Simulation summary

At the GGA-PBE level, Ir3O8Ti (#12) (+3.6% [010] uniaxial strain, lateral dimensions fixed) shows an average DOS within approximately ±0.4 eV of the Fermi level of 0.446 states/eV per atom, a strain energy of 21.50 meV/atom and a uniaxial stress (tension positive) of 17.05 GPa.
At the GGA-PBEsol level, Pb2ZrTiO6 (P4/mmm) shows a hole effective mass (harmonic mean over directions) of 0.431 mₑ, a Voigt–Reuss–Hill shear modulus of 89.32 GPa, a VRH Young's modulus of 229.7 GPa, an elastic stiffness coefficient c11 of 297.8 GPa and an elastic stiffness coefficient c12 of 136.9 GPa. In the lab, PbZr0.5Ti0.5O3 (alloy) shows a shear modulus of 30 GPa (ceramic, sample possibly porous).
At the MACE-MPA-0 (machine-learned potential) level, Ir2NbTa (#123) (biaxially strained by +1.6% in the (001) plane) shows an atomic volume of 16.5 Å^3/atom.
According to HSE, CO4Si (#44) (at a pressure of 7.5 GPa) has a calculated bandgap energy of 7.33 eV.
According to DFT-LDA, Al3AsP2 (#44) has a calculated smallest direct gap of 1.437 eV.
At the DFT-LDA level, rock-salt PbTe (#225) shows a ΔHf of -0.37 eV/atom. Experimentally, it has a formation enthalpy of -70.6 kJ/mol, or -0.366 eV per atom (at 298 K).
At the HSE06@PBE level, KLuS2 (#166) (at a pressure of 0.5 GPa) shows a calculated bandgap energy of 3.40 eV. As measured, KLuS2 (R-3m) has an optical gap of 4.03 eV (at room temperature, by photoluminescence excitation, on Eu-doped single-crystalline platelets).
According to GGA-PBEsol, BeCdSe3Zn (#156) (remark: doubtful) has a static εr of 10.2.
At the r²SCAN level, PS4Sc (#82) shows a ρ_calc of 2.330 g/cc, an average nearest-neighbor distance of 2.121 angstrom, a cell parameter a of 6.039 angstrom, a cell length c of 7.978 angstrom and a mean distance between the scandium site and the 4 closest atoms of 2.508 angstrom.
At the PET-OMat-S (machine-learned potential) level, δ-H2Zr (remark: doubtful: the cell is unstable against strain in DFT) shows an elastic stiffness coefficient c11 of 102.9 GPa, an elastic stiffness coefficient c12 of 137.2 GPa and an elastic stiffness coefficient c44 of 20.30 GPa.
At the rVV10 level, B2NSb (#164) shows an atomic volume of 13.3 Å^3/atom.
According to GGA-PBEsol, As2Ga3P (#44) has a cell parameter a of 3.948 angstrom, a length of lattice vector b of 11.85 angstrom, a cell length c of 5.584 angstrom, a ρ_calc of 4.960 g/cc and an average nearest-neighbor distance of 2.388 angstrom.
At the GGA-PBE level, NiSb2Zn (#164) shows an atomic volume of 20.3 Å^3/atom.
According to DFT-LDA, InO6ScZn3 (#160) (remark: doubtful: it includes the strain energy of another functional's geometry) has a ΔHf of -2.08 eV/atom.
At the MACE-MPA-0 (machine-learned potential) level, M'-O4TaY (#13) (relaxed from the Pc structure) shows a ΔHf of -3.43 eV/atom. Experiment gives O4TaY (P2/c) a formation enthalpy of -2067 kJ/mol (M' monoclinic, powder, 298 K, oxide melt solution calorimetry with literature oxide enthalpies).
At the GGA-PBEsol level, FeMnO6Sb2 (#146) (uniaxial strain ε = +1% along [0001]) shows an average DOS within approximately ±0.2 eV of the Fermi level of 0.337 states/eV per atom, a spin polarization near the Fermi level of -100 %, a highest spin moment of any atom of 3.633 μB, a strain energy of 0.176 meV/atom and a uniaxial stress (tension positive) of 0.833 GPa.
At the r2SCAN+rVV10 level, CSi11 (#5) shows an atomic volume of 18.0 Å^3/atom.
According to r²SCAN, O4TiV (#113) has an average DOS within approximately ±0.4 eV of the Fermi level of 0.351 states/eV per atom, a spin polarization near the Fermi level of 99.51 % and a highest spin moment of any atom of 0.805 μB.
According to DFT-LDA, ThCr2Si2-type As2BaRh2 has an average DOS within approximately ±0.2 eV of the Fermi level of 0.690 states/eV per atom.
According to PBE+D3(BJ), S2Se2SnV (#156) (biaxially strained by +2% in the (0001) plane) has a magnetic moment of 0.17 μB per atom.
At the r2SCAN+rVV10 level, GeS4Sb2 (#160) (at a pressure of 6 GPa) (remark: without LO-TO splitting) shows a top zone-centre optical mode of 322 cm⁻¹.
According to HSE, Cr2KLaO6 (#123) (at a pressure of 8 GPa) has a highest spin moment of any atom of 1.721 μB.
According to DFT-LDA, Co4NiSi10 (#166) has an atomic volume of 12.3 Å^3/atom.
According to GGA-PBEsol, NbO6SbSn2 (#25) has a ΔHf of -1.52 eV/atom.